{"compound": "MnSb2F12", "space_group": "R-3", "method": "r2SCAN+U", "magnetization M [μB/atom]": 0.00}
{"compound": "SmPd3Tl5", "space_group": "Amm2", "method": "r2SCAN meta-GGA", "E_form [eV atom⁻¹]": -0.29}
{"compound": "RbLuBr4", "space_group": "Cmc21", "method": "DFT (PBE)", "magnetization M [μB/atom]": 0.00}
{"compound": "Cs7Co7O16", "space_group": "P-4", "method": "r2SCAN+U", "E_form [eV atom⁻¹]": -1.26}
{"compound": "K3Nb3O6(BO3)2", "space_group": "P31m", "method": "r2SCAN meta-GGA", "bulk modulus K [GPa]": 125}
{"compound": "BaTa2O6 (barium metatantalate)", "space_group": "Pbam", "method": "DFT (PBE)", "ρ [g/cc]": 7.71, "formation energy ΔEcp relative to the most competing phases [meV per atom]": -46, "cohesive energy Ec [eV atom⁻¹]": 7.11, "expt.": "BaTa2O6 (hexagonal, P6/mmm): density = 7.65 g/cm³ (experimental density)"}
{"compound": "TlF2", "space_group": "C2/c", "method": "r2SCAN+rVV10", "computed electronic band gap [eV]": 1.80}
{"compound": "Rb2CrMoCl6", "space_group": "C2/c", "method": "r2SCAN+U+rVV10", "maximum on-site magnetic moment [μB]": 3.41, "saturation magnetization [T]": 0.00, "E(lowest non-FM order) − E(FM) [meV per magnetic atom]": -45}
{"compound": "alpha-cristobalite germanium dioxide", "method": "HSE06 hybrid DFT", "magnetization M [μB/atom]": 0.00}
{"compound": "K2Cr4O13 (potassium tetrachromate)", "space_group": "C2", "system": "spin-restricted", "method": "r2SCAN meta-GGA", "average volume per atom [Å^3/atom]": 17.6, "expt.": "K2Cr4O13 (Pc): volume = 15.71 Å³/atom (173 K, diffraction)"}
{"compound": "TaWB4", "space_group": "P63mc", "method": "r2SCAN meta-GGA", "average volume per atom [Å^3/atom]": 9.4}
{"compound": "Sr2Cr3NiAs4", "space_group": "C2/m", "method": "r2SCAN meta-GGA", "computed electronic band gap [eV]": 0.00}
{"compound": "Pd2Si", "space_group": "P-62m", "method": "r2SCAN meta-GGA", "bulk modulus K [GPa]": 192}
{"compound": "Gd3GaS6", "space_group": "P21/c", "method": "DFT (PBE)", "magnetization M [μB/atom]": 0.70}
{"compound": "antifluorite sodium sulfide", "space_group": "Fm-3m", "method": "r2SCAN+rVV10", "average volume per atom [Å^3/atom]": 22.7, "expt.": "volume = 23.39 Å³/atom (diffraction)"}
{"compound": "VMoBr6", "space_group": "P-6", "method": "r2SCAN+rVV10", "E_form [eV atom⁻¹]": -0.92}
{"compound": "BiSb (bismuth antimonide)", "space_group": "Pnma", "method": "r2SCAN+D4", "magnetization M [μB/atom]": 0.00}
{"compound": "La2OSeF2", "space_group": "R-3m", "method": "HSE06 hybrid DFT", "E_form [eV atom⁻¹]": -3.62}
{"compound": "Ni2Ga", "space_group": "Immm", "method": "a learned potential, on a structure that the potential relaxed and DFT didn't", "mean atomic volume of the structure optimised with a machine-learned potential and not with DFT [Å^3/atom]": 11.51, "ΔEf with both energy and relaxation from an ML potential instead of DFT [eV atom⁻¹]": -0.333, "MLIP energy above competing phases (MLIP-relaxed structure, no DFT relaxation) [meV per atom]": 74}
{"compound": "LuTeF7", "space_group": "P4212", "method": "G0W0 from r2SCAN (with r2SCAN's spin-orbit coupling added)", "computed spin-orbit-corrected G0W0 minimum direct gap [eV]": 8.66, "smallest vertical gap minus band gap by single-shot GW including spin-orbit effects [eV]": 0.17}
{"compound": "CuFeO(AsO4)", "space_group": "C2/c", "method": "r2SCANh", "magnetization M [μB/atom]": 0.00}
{"compound": "C4H2S4", "space_group": "P1", "method": "HSE06 hybrid DFT", "computed electronic band gap [eV]": 1.19}
{"compound": "Cs2MgCdH6", "space_group": "Fm-3m", "method": "PBE0", "computed electronic band gap [eV]": 1.92}
{"compound": "FeRuO4", "space_group": "Cmmm", "method": "r2SCAN+U", "E_form [eV atom⁻¹]": -1.39}